DFT results

When Cd2ZnSe3 (space group P3m1) is calculated with HISS, the theoretical minimum vertical band gap is 1.976 eV. Experimentally, Cd2ZnSe3 (alloy, P63mc) has a band gap of 1.99 eV (295 K, photoluminescence).

When Sb substituting for Sn in Rh4Zn2SnSi (space group P4/mmm) (1 in 4) is calculated with PBEsol, the energy of substitution is 0.54 eV.

When a neutral vacancy on the nickel sublattice (site 1 of 2) in Fr2Ni3S4 (space group Fmmm) (36-atom supercell, elemental reference states) is calculated with BEEF-vdW (remark: doubtful: it includes the strain energy of another functional's geometry), the energy of formation is 1.97 eV.

When Sr4FeCo3N8 (space group Cm) is calculated with PET-OMat-S (machine-learned potential), the formation enthalpy is -0.41 eV/atom.

We ran PBEsol on the (1 0 0) facet of Ti3Au4 (space group I4/mmm) (film thickness 5.0 Å) (remark: doubtful: the cell isn't fully relaxed) and found that its N(E) within ~0.2 eV of E_F is 1.135 states/eV per atom, its degree of spin polarisation around E_F is -1.15 % and its maximum spin magnetic moment on a single atom is 0.472 μB.

When the (0 0 1) facet of Pd2InSb (space group P21/c) (film thickness 9.2 Å) is calculated with PBEsol, the N(E) within ~0.2 eV of E_F is 0.408 states/eV per atom.

We ran PET-MAD-S 1.6 (machine-learned potential) on TiGeSe4 (space group I41/a) and found that its cell volume per atom is 21.5 Å^3/atom.

When MnRh3Pt (space group P21/m) is calculated with PBEsol (remark: not the ground state), the shortest nearest-neighbor distance is 2.579 angstrom.